compound & space group & system & method & remark & result & experiment \\
\hline
scandium gallium aluminum nitride Sc$_{2}$GaAl$_{3}$N$_{6}$ & C2/m & - & r2SCAN & - & mean electronic relative permittivity 6.722 & - \\
zinc-blende GaAs & - & Pb$_{Ga}$, 1 out of 16 & PBE & - & lattice constant a 5.825 Å; mean distance from the doped site to its 4 nearest neighbours 2.758 Å; change in volume per atom 3.039 % & - \\
ScSbSe2Te & R3m & sheet, 3 layers & HSE06 & doubtful: the step to a band edge, which was taken from another method's bands, may not hold here & work function 6.0 eV & - \\
cobalt nickel silicide CoNiSi$_{4}$ & C2/m & - & PBE & - & density of states within about 0.4 eV of the Fermi level 0.176 states/eV per atom & - \\
PbSnSSe & R3m & (11-20) surface, d$_{slab}$ = 6.4 Å & LDA & - & electron affinity 4.2 eV & - \\
Ti$_{6}$CP$_{5}$ & P2/m & - & r2SCAN & - & density of states within about 0.4 eV of the Fermi level 0.525 states/eV per atom & - \\
vacancy-ordered double perovskite Cs$_{2}$SnBr$_{6}$ & Fm-3m & (111) surface, d$_{slab}$ = 18.7 Å & PBEsol & - & electron affinity 4.8 eV & - \\
TiCo$_{2}$Hg intermetallic & Fm-3m & (110) surface, d$_{slab}$ = 8.6 Å & LDA & - & work function 4.8 eV & - \\
YNiAl intermetallic & P31m & - & LDA & - & density of states within about 0.4 eV of the Fermi level 0.719 states/eV per atom & - \\
ordered Sc$_{0.6}$In$_{0.2}$Al$_{0.2}$N & I4mm & (110) surface, d$_{slab}$ = 4.5 Å & PBEsol & - & ionization potential 3.8 eV & - \\
zircon (ZrSiO$_{4}$) & - & (110) surface, d$_{slab}$ = 7.0 Å & PBEsol & - & ionization potential 7.7 eV & - \\
ordered In$_{0.4}$Al$_{0.6}$As & R3m & (11-20) surface, d$_{slab}$ = 8.3 Å & r2SCAN & doubtful: it includes the strain energy of another functional's geometry & surface energy 0.7 J/m² & - \\
ordered Sn$_{0.1}$Si$_{0.4}$Ge$_{0.5}$ & I-4 & neutral H$_{i}$, 40 atoms per supercell, pure elements as reference & PET-OMAD-S (machine-learned potential) & - & formation energy 0.9 eV & - \\
K2AlBZrO6 & R3m & - & MACE-MPA-0 (machine-learned potential) & - & formation energy -2.7 eV per atom & - \\
GaAl$_{2}$As$_{2}$Sb & P3m1 & (11-20) surface, d$_{slab}$ = 4.1 Å & HSE06 & - & calculated band gap 2.3 eV & - \\
Ni2Ge & Pnma & (010) surface, 3.8 Å film & PBE & - & density of states within about 0.2 eV of the Fermi level 1.154 states/eV per atom & - \\
ordered Hf$_{0.5}$Ti$_{0.5}$Cl$_{4}$ & P2 & - & PBE+D3(BJ) & - & volume 26 Å³ per atom & - \\
Cr4S3OBr4 & - & sheet & rev-vdW-DF2 & doubtful & ionization potential 5.8 eV & - \\
alpha-CsSnI$_{3}$ & - & - & r2SCAN & - & volume 48 Å³ per atom & CsSnI3 (Pnma): volume = 43.59 Å³/atom (300 K, diffraction) \\
NiBi$_{2}$ intermetallic & C2/m & (001) surface, d$_{slab}$ = 21.8 Å & PBE & - & density of states within about 0.2 eV of the Fermi level 0.523 states/eV per atom & - \\
InAl5N6 & R3 & neutral N vacancy (site 4 of 4), 24-atom cell, from the pure elements & PET-OMat-S (machine-learned potential) & - & formation energy 4.8 eV & - \\
sodium vanadium oxide NaV$_{3}$O$_{8}$ & P2$_{1}$/m & neutral v$_{O}$ (site 6 of 8), 48 atoms per supercell, pure elements as reference & RPBE & doubtful: it includes the strain energy of another functional's geometry & formation energy 2.9 eV & - \\
PdAg$_{2}$ intermetallic & Immm & (001) surface, d$_{slab}$ = 13.0 Å & PBE & - & work function 4.3 eV & - \\
ZnSiN$_{2}$ & P3m1 & Sb$_{Si}$, 1 in every 9, with +1.2% equibiaxial strain parallel to (0001) in the ordered crystal's frame & PBE & - & lattice constant a 3.109 Å; lattice constant c 5.288 Å; mean distance from the doped site to its nearest neighbour 1.975 Å; change in volume per atom 0.827 % & - \\
B$_{3}$Al$_{2}$P$_{5}$ & Cm & Zn$_{Al}$ (site 1 of 2), 1 out of 6 & mBJ & doubtful & net spin moment of the cell 0.064 μB; largest spin moment on one atom 0.011 μB & - \\
ZnGaPS & R3m & neutral Ga vacancy, 28-atom cell & LDA & doubtful: the moment doesn't fit the electron count, so bands are partly filled on this k-mesh & net spin moment of the cell 0.710 μB; largest spin moment on one atom 0.069 μB & - \\
ordered CdSe$_{0.75}$S$_{0.25}$ & P-43m & Te$_{S}$, 1 out of 4 & PBE & - & lattice constant a 6.175 Å; mean distance from the doped site to its 4 nearest neighbours 2.830 Å; change in volume per atom 2.043 % & - \\
Sn$_{2}$TiSiO$_{8}$ & Pm & - & PBE & - & mean electron effective mass 0.52 electron masses & - \\
cobalt iridium silicide CoIr$_{3}$Si$_{4}$ & Pm & - & MACE-MPA-0 (machine-learned potential) & - & bulk modulus 188 GPa & - \\
ordered Sn$_{0.5}$Ge$_{0.5}$ & F-43m & (110) surface, 8.6 Å slab, dangling bonds saturated with H & PBEsol & - & surface energy relative to the bulk and H2 molecules 0.435 J/m² & - \\
MoSiC$_{2}$ & R3m & (11-20) surface, d$_{slab}$ = 7.8 Å & PBEsol & - & work function 4.5 eV & - \\
La2YScO6 & Cm & - & r2SCAN+D3(BJ)+SOC & - & calculated smallest direct gap 3.943 eV & - \\